formula  symmetry  case  experimental value  method  result
Li2ScTaCo4  #166  -  -  DFT-PBE  mass per unit volume 7.716 g/cm³; average nearest-neighbor distance 2.498 angstrom; lattice parameter along the a axis 4.169 angstrom; cell parameter along the c axis 20.40 angstrom; average first-shell bond length around the Co site 2.650 angstrom
Ti4CN3  #221  -  -  DFT-PBEsol  mass per unit volume 5.407 g/cm³; average nearest-neighbor distance 2.112 angstrom; lattice parameter along the a axis 4.224 angstrom; avg. NN distance at the Ti site (6 neighbors) 2.112 angstrom
Ba4ZnCdSn2  #166  -  -  DFT-PBE  mass per unit volume 5.317 g/cm³; average nearest-neighbor distance 3.625 angstrom; lattice parameter along the a axis 5.972 angstrom; cell parameter along the c axis 29.25 angstrom; avg. NN distance at the Zn site (8 neighbors) 3.635 angstrom
A15 Ta3Ge  -  -  Ta3Ge (Fe3P type, I-4): density 14.83 g/cm³ (X-ray density, X-ray powder diffraction)  DFT-PBE  mass per unit volume 14.73 g/cm³; average nearest-neighbor distance 2.665 angstrom; lattice parameter along the a axis 5.177 angstrom; avg. NN distance at the Ta site (14 neighbors) 3.008 angstrom
MgSnO2  #74  Imm2 order  -  DFT-r2SCAN  mass per unit volume 4.281 g/cm³; average nearest-neighbor distance 2.043 angstrom
BAlAs2  #156  -  -  DFT-PBE  mass per unit volume 4.178 g/cm³; average nearest-neighbor distance 2.203 angstrom; lattice parameter along the a axis 3.702 angstrom; cell parameter along the c axis 6.285 angstrom; avg. NN distance at the B site (4 neighbors) 2.204 angstrom
Lu2InGaO6  #187  -  -  DFT-PBEsol  mass per unit volume 8.300 g/cm³; average nearest-neighbor distance 2.044 angstrom; lattice parameter along the a axis 3.513 angstrom; cell parameter along the c axis 11.81 angstrom; avg. NN distance at the Lu site (6 neighbors) 2.237 angstrom
magnesite (magnesium carbonate)  #167  -  density 3 g/cm³ (magnesite, 288 to 293 K), a = 4.62, c = 14.99 Å (magnesite)  DFT-PBE  mass per unit volume 2.913 g/cm³; average nearest-neighbor distance 1.463 angstrom; lattice parameter along the a axis 4.685 angstrom; cell parameter along the c axis 15.17 angstrom; avg. NN distance at the Mg site (6 neighbors) 2.126 angstrom
K2TaNbO6  #123  -  -  DFT-PBEsol  mass per unit volume 5.864 g/cm³; average nearest-neighbor distance 2.159 angstrom; lattice parameter along the a axis 5.640 angstrom; cell parameter along the c axis 3.988 angstrom; avg. NN distance at the K site (4 neighbors) 2.820 angstrom
SiGe7  #215  +1% biaxial strain in the (110) plane  -  DFT-PBEsol  mass per unit volume 4.859 g/cm³; average nearest-neighbor distance 2.443 angstrom; minimum distance from Si to its nearest neighbors 2.426 angstrom; maximum first-shell bond length around silicon 2.438 angstrom; perpendicular strain ε_⊥ along the (110) normal -0.450 %
NiTi2  #225  -  -  DFT-PBEsol  mass per unit volume 5.353 g/cm³; average nearest-neighbor distance 2.496 angstrom; lattice parameter along the a axis 5.765 angstrom; avg. NN distance at the Ni site (8 neighbors) 2.496 angstrom
C15 Mg2La  -  -  density 3.677 g/cm³, a = 8.77 Å (Cu2Mg type (C15))  DFT-r2SCAN  mass per unit volume 3.679 g/cm³; average nearest-neighbor distance 3.283 angstrom; lattice parameter along the a axis 8.781 angstrom; minimum distance from Mg to any other atom 3.104 angstrom
ZnO (zinc oxide)  #123  -  ZnO (zincite, P63mc): density 5.61 g/cm³  rVV10  mass per unit volume 4.698 g/cm³; average nearest-neighbor distance 2.023 angstrom; lattice parameter along the a axis 2.860 angstrom; cell parameter along the c axis 3.516 angstrom; avg. NN distance at the Zn site (4 neighbors) 2.023 angstrom
Sr2ZrHfO6  #123  -  -  DFT-PBEsol  mass per unit volume 6.445 g/cm³; average nearest-neighbor distance 2.224 angstrom; lattice parameter along the a axis 4.115 angstrom; cell parameter along the c axis 8.232 angstrom; avg. NN distance at the Hf site (6 neighbors) 2.054 angstrom
MoReS2Se2  #156  -  -  PBE+D3(BJ)  mass per unit volume 7.711 g/cm³; average nearest-neighbor distance 2.437 angstrom; lattice parameter along the a axis 3.180 angstrom; cell parameter along the c axis 12.40 angstrom; avg. NN distance at the Mo site (6 neighbors) 2.459 angstrom
Mg2GeHfO6  #146  -  -  DFT-r2SCAN  mass per unit volume 6.248 g/cm³; average nearest-neighbor distance 1.953 angstrom; lattice parameter along the a axis 5.137 angstrom; cell parameter along the c axis 13.81 angstrom; avg. NN distance at the Hf site (6 neighbors) 2.093 angstrom
SnCd3Br8  #187  -  -  rev-vdW-DF2  mass per unit volume 4.695 g/cm³; average nearest-neighbor distance 2.878 angstrom; lattice parameter along the a axis 3.899 angstrom; cell parameter along the c axis 29.43 angstrom; avg. NN distance at the Cd site (6 neighbors) 2.842 angstrom
Zr3Hf3N8  #44  -  -  DFT-PBE  mass per unit volume 8.053 g/cm³; average nearest-neighbor distance 2.129 angstrom; lattice parameter along the a axis 6.441 angstrom; cell length b 6.465 angstrom; cell parameter along the c axis 9.124 angstrom; average first-shell bond length around the Hf site 2.181 angstrom
PbSn4Te5  #139  -  -  DFT-PBEsol  mass per unit volume 6.935 g/cm³; average nearest-neighbor distance 3.140 angstrom; lattice parameter along the a axis 4.473 angstrom; cell parameter along the c axis 31.59 angstrom; avg. NN distance at the Te site (6 neighbors) 3.162 angstrom
MgZnO2  #160  -  -  DFT-PBEsol  mass per unit volume 4.259 g/cm³; average nearest-neighbor distance 1.970 angstrom; lattice parameter along the a axis 3.235 angstrom; cell parameter along the c axis 15.71 angstrom; avg. NN distance at the O site (4 neighbors) 1.975 angstrom
CeNO4  #141  -  -  DFT-PBE  mass per unit volume 4.938 g/cm³; average nearest-neighbor distance 1.568 angstrom; lattice parameter along the a axis 7.004 angstrom; cell parameter along the c axis 5.981 angstrom; avg. NN distance at the Ce site (8 neighbors) 2.448 angstrom
CdMg2O3  Cm  -  -  DFT-PBE  mass per unit volume 4.218 g/cm³; average nearest-neighbor distance 2.024 angstrom; lattice parameter along the a axis 12.44 angstrom; cell length b 3.389 angstrom; cell parameter along the c axis 8.075 angstrom; lattice angle β of the conventional cell 104.7 degrees
NiIr  #227  -  -  DFT-PBE  mass per unit volume 15.98 g/cm³; average nearest-neighbor distance 2.642 angstrom; lattice parameter along the a axis 7.473 angstrom
rhombohedral NiF3  R-3c  -  -  DFT-r2SCAN  mass per unit volume 4.535 g/cm³; average nearest-neighbor distance 1.860 angstrom; lattice parameter along the a axis 4.770 angstrom; cell parameter along the c axis 12.90 angstrom; avg. NN distance at the Ni site (6 neighbors) 1.860 angstrom
scheelite-type HfSiO4  I41/a  -  density 7.76 g/cm³ (scheelite type), a = 4.719, c = 10.433 Å (scheelite type)  DFT-PBE  mass per unit volume 7.583 g/cm³; average nearest-neighbor distance 1.745 angstrom; lattice parameter along the a axis 4.747 angstrom
HfSn3S8  #47  -  -  DFT-PBEsol  mass per unit volume 4.909 g/cm³; average nearest-neighbor distance 2.428 angstrom; lattice parameter along the a axis 4.213 angstrom; cell length b 5.922 angstrom; cell parameter along the c axis 10.72 angstrom; avg. NN distance at the S site (4 neighbors) 2.671 angstrom
W2ZrC3  #164  -  -  DFT-PBE  mass per unit volume 12.28 g/cm³; average nearest-neighbor distance 2.209 angstrom; lattice parameter along the a axis 3.155 angstrom; cell parameter along the c axis 7.766 angstrom; avg. NN distance at the W site (6 neighbors) 2.199 angstrom
MoIr3  Pm-3m  -  -  DFT-PBEsol  mass per unit volume 19.58 g/cm³; average nearest-neighbor distance 2.722 angstrom; lattice parameter along the a axis 3.850 angstrom; avg. NN distance at the Mo site (12 neighbors) 2.722 angstrom
Ga5InP6  #156  -  -  DFT-r2SCAN  mass per unit volume 4.254 g/cm³; average nearest-neighbor distance 2.369 angstrom; lattice parameter along the a axis 3.906 angstrom; cell parameter along the c axis 19.18 angstrom; avg. NN distance at the P site (4 neighbors) 2.395 angstrom
Mn3C  Pnma  -  density 7.53 g/cm³ (X-ray), a = 5.08, b = 6.772, c = 4.53 Å (experimental cell quoted in Table S5, on the paper's own axes)  DFT-r2SCAN  mass per unit volume 8.212 g/cm³; average nearest-neighbor distance 1.955 angstrom; lattice parameter along the a axis 4.897 angstrom; cell length b 6.623 angstrom; cell parameter along the c axis 4.410 angstrom; avg. NN distance at the Mn site (2 neighbors) 1.971 angstrom
Ni2As2S3Se3  R3  -  -  r2SCAN+rVV10  mass per unit volume 5.067 g/cm³; average nearest-neighbor distance 2.334 angstrom; lattice parameter along the a axis 6.084 angstrom; cell parameter along the c axis 18.41 angstrom; avg. NN distance at the As site (4 neighbors) 2.419 angstrom
Zr2GeSiO8  #44  -  -  DFT-r2SCAN  mass per unit volume 5.303 g/cm³; average nearest-neighbor distance 1.856 angstrom; lattice parameter along the a axis 6.448 angstrom; cell length b 6.528 angstrom; cell parameter along the c axis 6.117 angstrom; avg. NN distance at the Zr site (6 neighbors) 2.083 angstrom